In3AlAs4 in R3m, neutral As interstitial, 32-atom cell; PBE; maximum displacement of a host atom from its unrelaxed position 1.357 Å
Ga3AsP2 in P4mm, tetragonal; PBE+D4; mean density of states in a window of roughly ±0.4 eV centred on EF 0.358 states/eV per atom
ordered Sn0.5Si0.5O2, slab cut parallel to the (100) plane, around 9 Å in thickness, indices relative to the ordered structure's axes, outermost O exchanged for Se; r²SCAN+rVV10; CBM depth below vacuum 4.77 eV
MgZn5O6 in P3m1; PW91; computed max. energy gap near EF 1.184 eV; computed E_gap (HOMO-LUMO) 1.184 eV
MoSTe in P6_3mc, hexagonal, W_Mo, sublattice concentration 1/8; MACE-MPA-0+D3(BJ) (machine-learned potential); substitutional energy 0.31 eV
SrB6 in Pm-3m, cubic, Na_Sr, sublattice concentration 1/8; r2SCAN; lattice parameter a 4.186 Å; average bond length at the dopant site (24 nearest neighbors) 3.072 Å; per-atom volume change ΔV/V0 -0.358 %
CsYHgSe3(110) surface in Cmcm, orthorhombic, 4.1 Å thick film; rev-vdW-DF2; computed direct gap Eg,dir 1.650 eV [measured: bulk CsYHgSe3 (Cmcm): band gap 2.54 eV (single crystal, (001) face, single-crystal optical absorption)]
In2Al2SbPAs2 in Pm; HSE06@PBE; computed E_gap 0.79 eV
alpha-ThSi2-type LaSi2 in I41/amd; PBEsol; mean density of states in a window of roughly ±0.2 eV centred on EF 0.515 states/eV per atom
Mg2MnB6 in C2/m, monoclinic, H_i^{0}, cell size N_atoms = 27; PBEsol; mean density of states in a window of roughly ±0.4 eV centred on EF 0.318 states/eV per atom; electron spin polarization in an energy window around EF 1.72 %; highest spin magnetic moment among all atomic sites 2.179 Bohr magnetons
Cs2SnBr2I4 in Imm2, (110) surface, 13.7 Å film; HSE06@PBE; VBM depth below vacuum 6.45 eV
Ni2Al3In3 in P2/m; PET-OMat-S (machine-learned potential); E_form 0.03 eV per atom
Ge5Si(010) surface in Imm2, orthorhombic, H-capped slab of thickness 12.1 Å; PBE; CBM depth below vacuum 3.78 eV
W2Mo5(0001) surface in R-3m, rhombohedral, 12.7 Å thick film; PBEsol; mean density of states in a window of roughly ±0.2 eV centred on EF 0.785 states/eV per atom
K2PtF6 in P-3, trigonal, H_i^{0}, cell size N_atoms = 27; PBEsol; maximum displacement of a host atom from its unrelaxed position 0.634 Å
chalcopyrite MgSiN2(110) surface, 14.7 Å thick film; PBE (remark: doubtful: it includes the strain energy of another functional's geometry); surface formation energy 2.04 J/m²
LaAlGe(110) surface in I4_1md, tetragonal, 6.0 Å thick film; PBE (remark: doubtful: it includes the strain energy of another functional's geometry); surface formation energy 0.94 J/m²
β-GaSe, freestanding sheet, 1-layer; PBE0@PBE; VBM depth below vacuum 6.65 eV [measured: GaSe (phase not stated): ionisation energy 5.4 eV]
rock-salt ThN in Fm-3m, Br substituting for N, 1 in 16; r2SCAN; mean density of states in a window of roughly ±0.4 eV centred on EF 0.424 states/eV per atom
MgZn2Se3 in P3m1, (11-20) surface, 8.1 Å film; LDA (remark: doubtful: it includes the strain energy of another functional's geometry); surface formation energy 0.51 J/m²
LaMg4Si3 in P4/mmm; PBE+D3(BJ); mean density of states in a window of roughly ±0.4 eV centred on EF 0.287 states/eV per atom
BeF2 in P6222; PBEsol (remark: doubtful); orientationally averaged effective hole mass (harmonic average) 4.813 m₀
CuPt in P4/mmm; PET-OMat-S (machine-learned potential) (remark: doubtful: the cell and its end members may not have kept one structure); mixing enthalpy (reference states: Pt and Cu, both in space group Fm-3m) -129.3 meV per atom
TiCuAl4 in Cmmm, neutral Ti-on-Al antisite (site 5 of 5), 24-atom cell; r2SCAN; mean density of states in a window of roughly ±0.4 eV centred on EF 0.462 states/eV per atom
PbZrO3 in P4mm, tetragonal; LAK; atomic volume 15.1 Å3/atom [measured: PbZrO3 (Pbam): volume 14.25 Å³/atom (300 K, diffraction)]
CaGe(001) surface in Cmcm, orthorhombic, 7.9 Å thick film; PBE; mean density of states in a window of roughly ±0.2 eV centred on EF 0.442 states/eV per atom
ordered Ga0.5Al0.5N in Pmc2_1, orthorhombic, Si_Ga, sublattice concentration 1/8; PBEsol; lattice parameter a 3.150 Å; lattice parameter b 5.431 Å; c 5.107 Å; average bond length at the dopant site (4 nearest neighbors) 1.786 Å; per-atom volume change ΔV/V0 0.071 %
Sc3AlIn2N6 in P31m, trigonal, Al_In^{0}, 36-atom cell, chemical potentials of the pure elements; r²SCAN+D3(BJ) (remark: doubtful: it includes the strain energy of another functional's geometry); energy of formation -2.31 eV
Hg4TeSO8 in P2, monoclinic; PBEsol (remark: doubtful: it includes the strain energy of another functional's geometry); Hg2SO4–Hg2TeO4 mixing energy (P2/c endmembers as reference) 9.470 meV per atom
Cu3In2GaS3Se3 in P31m, trigonal; PBEsol; mean density of states in a window of roughly ±0.4 eV centred on EF 0.227 states/eV per atom; CuInSSe–CuGaSSe mixing energy (P3m1 endmembers as reference) -5.194 meV per atom
SnPS3 in R-3, rhombohedral, freestanding sheet, 1-layer; rev-vdW-DF2; CBM depth below vacuum 4.27 eV
Ta3Nb3CN2 in P3, trigonal; PET-MAD-S 1.6 (machine-learned potential); E_form -0.94 eV per atom